Task: estimate the PBE result for hcp elemental cadmium [#194] (biaxial ε∥ = -2%, (0001) plane).
Answer: volume 22.1 Å³/atom
When unstrained Cd (P63/mmc) is measured, the volume is 21.59 Å³/atom (diffraction).

Task: estimate the PBEsol result for TaFeLaKO6 [#216].
Answer: volume 12.3 Å³/atom

Q: What does r2SCAN give for Ni3Co2Si10 [#71] (uniaxially strained by +1.5% along [100])?
A: The volume is 12.7 Å³/atom.

Q: What does PET-OMAD-S (machine-learned potential) give for Sn2ZrHfS8 [#12]?
A: The volume is 22.8 Å³/atom.

Q: What does LDA give for Ag2RbSbTe4 [#121]?
A: The volume is 33.8 Å³/atom.

Q: What does PET-OMat-S (machine-learned potential) give for MnCdS2 [#8] (uniaxially strained by -1.2% along [100])?
A: The volume is 24.0 Å³/atom.

Q: What does PBE give for SnGe3 [#115]?
A: The volume is 27.5 Å³/atom.

Q: What does rev-vdW-DF2 give for VMoS4 [#187] (biaxial ε∥ = +3%, (0001) plane)?
A: The volume is 18.3 Å³/atom.

Q: What does PBEsol give for Mo8ZrHf3 [#160] (biaxial ε∥ = -1.6%, (0001) plane)?
A: The volume is 17.3 Å³/atom.

Task: estimate the PBE result for Zr2InRbO6 [#121] (at 6 gigapascals).
Answer: volume 13.2 Å³/atom

Q: What does rev-vdW-DF2 give for SnCdS2 [#187]?
A: The volume is 30.5 Å³/atom.

Q: What does EAM (force field) give for Ta6AgAl [Pm-3] (+1.5% biaxial strain in the (001) plane)?
A: The volume is 19.0 Å³/atom.

Task: estimate the PBEsol result for InCo3N [#221].
Answer: volume 10.9 Å³/atom

Task: estimate the PBE result for Al3Ag [#221].
Answer: volume 17.0 Å³/atom

Task: estimate the r2SCAN result for ideal β-cristobalite germanium oxide [#227].
Answer: volume 21.3 Å³/atom
Experiment gives GeO2 (P42/mnm) a volume of 9.23 Å³/atom (diffraction).

Q: What does PET-OMat-S (machine-learned potential) give for MgCdS2 [P3m1] (+0.5% uniaxial strain along [1-100])?
A: The volume is 24.7 Å³/atom.

Task: estimate the PBEsol result for GaInN2 [#156] (biaxial ε∥ = +2%, (0001) plane).
Answer: volume 13.8 Å³/atom

Task: estimate the PBEsol result for ZrCu2CaS4 [#7] (biaxial ε∥ = +2.4%, (100) plane).
Answer: volume 17.6 Å³/atom

Q: What does PBE give for CrMoO6 [P4/n] (remark: doubtful)?
A: The volume is 14.8 Å³/atom.

Q: What does PBE give for Co2Mn3O5 [#166] (biaxial ε∥ = -0.75%, (11-20) plane)?
A: The volume is 10.1 Å³/atom.

Task: estimate the PBE+U result for Cu2FeMo2O8 [P-1].
Answer: volume 11.5 Å³/atom

Task: estimate the PBE result for Al3P2As [#9].
Answer: volume 21.8 Å³/atom

Task: estimate the r2SCAN result for Ir3LaSi2 [#191].
Answer: volume 16.8 Å³/atom

Task: estimate the PBE result for silver plumbite [#15].
Answer: volume 18.7 Å³/atom
In experiments on it, the volume is 17.34 Å³/atom (diffraction).